First-principles data

PET-OMAD-S (machine-learned potential) gives Cd2AgInS4 (Cm) a volume per atom of 24.3 Å³/atom.
MACE-MPA-0 (machine-learned potential) predicts that LaThN2I (P21/m) (at 1 GPa) has a volume per atom of 25.6 Å³/atom.
HSE12 gives Ni2AlGa (P4/mmm) a volume per atom of 11.8 Å³/atom.
SevenNet-l3i5 (machine-learned potential) predicts that Nb₂V₃Fe (R3̄m) (under biaxial strain of +3% in the (0001) plane) has a volume per atom of 14.8 Å³/atom.
DFT (PBEsol) gives AgZn3InS5 (P1) (at 3 GPa) a volume per atom of 20.1 Å³/atom.
AM05 gives Sc₂ZnO₄ (R3m) a volume per atom of 12.2 Å³/atom.
SevenNet-0 (machine-learned potential) predicts that NbVN₂ (Pmc2₁) has a volume per atom of 10.1 Å³/atom.
hybrid DFT (HSE06) predicts that MoP₂ (Cmc2₁) has a volume per atom of 14.4 Å³/atom.
BEEF-vdW predicts that anti-CdCl2-type Y₂C (under biaxial strain of -1.6% in the (0001) plane) has a volume per atom of 22.3 Å³/atom. Measurements on unstrained Y2C (R-3m) find a volume of 22.71 Å³/atom (diffraction).
DFT (r2SCAN) gives SrRhSi3 (I4mm) a volume per atom of 18.1 Å³/atom.
MACE-MPA-0 (machine-learned potential) predicts that SnS₂ (Pbcn) has a volume per atom of 22.9 Å³/atom.
optPBE-vdW gives GaAu2Cu9 (P-3m1) a volume per atom of 13.5 Å³/atom.
AM05 gives SiTiN₂O (I4mm) a volume per atom of 12.3 Å³/atom.
MACE-MPA-0 (machine-learned potential) predicts that ZrCuGaSn (P1̄) has a volume per atom of 18.0 Å³/atom.
DFT (LDA) predicts that AgGa3As2Se2 (P-4m2) (+1.2% biaxial strain in the (110) plane) has a volume per atom of 23.3 Å³/atom.
PET-OMAD-S (machine-learned potential) gives AgCo₂Al₃ (P4/mmm) a volume per atom of 12.8 Å³/atom.
DFT (PBEsol) gives OsCu5 (Cmmm) a volume per atom of 11.8 Å³/atom.
PET-OMat-S (machine-learned potential) gives perovskite BiInO₃ (Pna2₁) a volume per atom of 14.6 Å³/atom. When it is measured, the volume is 13.99 Å³/atom (diffraction).
DFT (r2SCAN) predicts that Li₂PtSb (F4̄3m) has a volume per atom of 15.7 Å³/atom.
DFT (r2SCAN) predicts that ordered Cd₀.₂₅Zn₀.₇₅S (Pmm2) has a volume per atom of 20.9 Å³/atom.
GFN1-xTB (tight binding) predicts that GeSi₂C₃ (Cm) (under biaxial strain of +2% in the (001) plane) has a volume per atom of 12.3 Å³/atom.
PET-OMat-S (machine-learned potential) predicts that MgHgSiGeAs₄ (I4̄) has a volume per atom of 25.3 Å³/atom.
DFT (PBEsol) predicts that KNa2H3F6 (C2/m) has a volume per atom of 13.4 Å³/atom.
DFT (PBEsol) gives Nb₂MoRu₄Cu (P4/mmm) a volume per atom of 14.4 Å³/atom.